Calculated properties

| Crystal | Space group | System | lab value | Functional | Remark | Result |
|---|---|---|---|---|---|---|
| LiGaSnF6 | R3 | - | - | r²SCAN | - | D_calc 4.23 g cm⁻³; cohesive energy (E_coh) 4.20 eV/atom |
| La4O4S3 | Amm2 | - | - | HSE06 | - | formation energy -3.03 eV/atom |
| Nb2NiB2 | P4/mbm | - | - | r²SCAN | - | formation energy -0.63 eV/atom |
| Ca4Pb3Te2I10 | P-3m1 | - | - | r2SCAN+rVV10 | - | formation energy -1.38 eV/atom |
| PdOsCl7 | P42/mmc | - | - | r²SCAN | - | maximum on-site magnetic moment 1.10 μ_B; μ0M 0.00 T; absolute DOS spin polarization at EF 0.0 % |
| Ca2TiReO6 | P-1 | - | - | r²SCAN | - | maximum on-site magnetic moment 0.89 μ_B; μ0M 0.00 T; ferromagnetic stabilization energy relative to the lowest competing magnetic order -121 meV per magnetic atom |
| Cu3Ir4O12 | Im-3 | - | - | r²SCAN | the magnetic order is undecided | maximum on-site magnetic moment 0.43 μ_B; μ0M 0.30 T; absolute DOS spin polarization at EF 9 %; ferromagnetic stabilization energy relative to the lowest competing magnetic order 0.0 meV per magnetic atom |
| BaSr4O5 | I4/m | - | - | HSEsol | - | magnetic moment 0.00 μB/atom |
| LiCaRhSn | F-43m | - | - | PBEsol | - | magnetic moment 0.00 μB/atom |
| ThUPdPt5 | P4/mmm | - | - | r²SCAN | - | V/N 18.3 A^3/atom |
| BePO3F | P21 | - | - | r2SCAN+rVV10 | - | calculated bandgap energy 7.32 eV |
| Rb5Ni2Pd3F15 | P63/mmc | - | - | r2SCAN+U | - | D_calc 4.97 g cm⁻³; energy relative to the most stable decomposition products 5 meV atom⁻¹ |
| (C5H10PN)(CH2PN) | P1 | - | - | r2SCAN+D4 | - | formation energy 0.00 eV/atom |
| BaCu2Se2 | Pnma | - | band gap 1.63 eV (diffuse reflectance) | HSE06 | - | calculated bandgap energy 1.69 eV |
| PtBr4 | C2/c | - | PtBr4 (Pbca): formation enthalpy -37.4 kcal/mol (298 K) | r2SCAN+rVV10 | - | formation energy -0.30 eV/atom |
| SrYbSi2P4 | C2 | - | - | r2SCAN+rVV10 | - | calculated bandgap energy 0.49 eV |
| LiMnN | P42/mmc | - | - | r²SCAN | - | magnetic moment 0.00 μB/atom |
| MgNi2O4 | I41/amd | - | - | r2SCAN+U | - | maximum on-site magnetic moment 0.98 μ_B; μ0M 0.33 T |
| CsVCl2F | C2/m | - | - | r2SCAN+rVV10 | - | maximum on-site magnetic moment 2.13 μ_B; μ0M 0.00 T; ferromagnetic stabilization energy relative to the lowest competing magnetic order -142 meV per magnetic atom |
| Th2Ni2In | P4/mbm | - | - | r²SCAN | - | magnetic moment 0.00 μB/atom |
| Mn2Co3NiSi2 | R3m | pair: Co Ni | - | PET-OMATPES, in a cluster expansion on structures that the potential relaxed and DFT didn't | - | fraction of antisite defects at 1000 K (ML potential cluster expansion) 75 %; chemical ordering energy from a cluster expansion fitted to a machine-learning potential 2 meV atom⁻¹ |
| GdNiGe2 | Cmcm | - | - | r²SCAN | - | formation energy -0.74 eV/atom |
| La4Cu3ReO12 | P63/mmc | - | - | r²SCAN | - | V/N 15.1 A^3/atom |
| TiCoH4 | I41/amd | - | - | r²SCAN | - | formation energy -0.16 eV/atom |